DFT (r2SCAN) gives Li4B2O5 in C2/c an E_f of -2.43 eV per atom.
DFT (r2SCAN) gives Ta2Si in #140 (NM calculation) an E_f of -0.61 eV per atom. In the lab, Ta2Si (tetragonal, I4/mcm) shows a formation enthalpy of -126.4 kJ/mol.
DFT (r2SCAN) gives Sr2ZnN2 in #139 an E_f of -0.72 eV per atom.
r2SCAN+U predicts that hollandite TiO2 (NM calculation) has an E_f of -3.24 eV per atom. When TiO2 (phase not stated) is measured, the formation enthalpy is -944 kJ/mol (298 K).
hybrid DFT (HSE06) gives BiCrO3 in Pnma an E_f of -1.69 eV per atom.
DFT (r2SCAN) predicts that BaPt2Si2 in #70 has an E_f of -0.96 eV per atom.
DFT (r2SCAN) gives Ta6Mo5Mn in #71 an E_f of -0.16 eV per atom.
r2SCAN+U predicts that orthorhombic Gd2TiO5 has an E_f of -3.71 eV per atom.
r2SCAN+rVV10 gives La3SiSb in #65 an E_f of -0.98 eV per atom.
r2SCAN+rVV10 gives KLiSe in #129 an E_f of -1.42 eV per atom.
DFT (r2SCAN) predicts that MgPtO3 in R-3 has an E_f of -1.58 eV per atom.
DFT (r2SCAN) gives CuAsS in Pbcn an E_f of -0.23 eV per atom. Measurements on CuAsS (Pnma) find a formation enthalpy of -64.3 kJ/mol (at 298 K, by electromotive force measurements).
r2SCAN+rVV10 predicts that MnFe2B4 in Immm has an E_f of -0.29 eV per atom.
DFT (r2SCAN) predicts that Ag6CdF12 in #148 has an E_f of -1.45 eV per atom.
r2SCAN+rVV10 gives Ga2GeO5 in #14 an E_f of -2.02 eV per atom.
DFT (r2SCAN) predicts that Mg5ZnO6 in #12 has an E_f of -2.73 eV per atom.